First-principles data

r2SCAN meta-GGA run on tetragonal CuPt2Ni (space group P4/mmm) finished: atomic volume = 13 A^3/atom
r2SCAN meta-GGA run on monoclinic PtRhGe2 (space group P21/m) finished: atomic volume = 16 A^3/atom
r2SCAN+rVV10 run on KPbP (space group P63mc) finished: atomic volume = 31 A^3/atom
r2SCAN meta-GGA run on MgAg6Sb (space group P4/mmm) finished: atomic volume = 18 A^3/atom
r2SCAN meta-GGA run on monoclinic Mg2BaSi2 (space group P21/m) finished: atomic volume = 24 A^3/atom [lab value: Mg2BaSi2 (I4/mmm): volume = 23.98 Å³/atom (diffraction)]
r2SCAN meta-GGA run on orthorhombic NiCo2Zr (space group Cmcm) finished: atomic volume = 13 A^3/atom
r2SCAN+rVV10 run on orthorhombic AcRb3O3 (space group Imma) finished: atomic volume = 25 A^3/atom
r2SCAN meta-GGA run on tetragonal ZnIr4La2P3 (space group P-4m2) finished: atomic volume = 17 A^3/atom
r2SCAN meta-GGA run on HoPt2 (space group Fd-3m) finished: atomic volume = 18 A^3/atom [lab value: volume = 18.23 Å³/atom (diffraction)]
r2SCAN meta-GGA run on hexagonal ZnHf6As2 (space group P-62m) finished: atomic volume = 19 A^3/atom
r2SCAN meta-GGA run on rhombohedral Co9Ta2Sc (space group R-3m) finished: atomic volume = 13 A^3/atom
r2SCAN+U+rVV10 run on monoclinic InMn2NaBr6 (space group C2/c) finished: atomic volume = 33 A^3/atom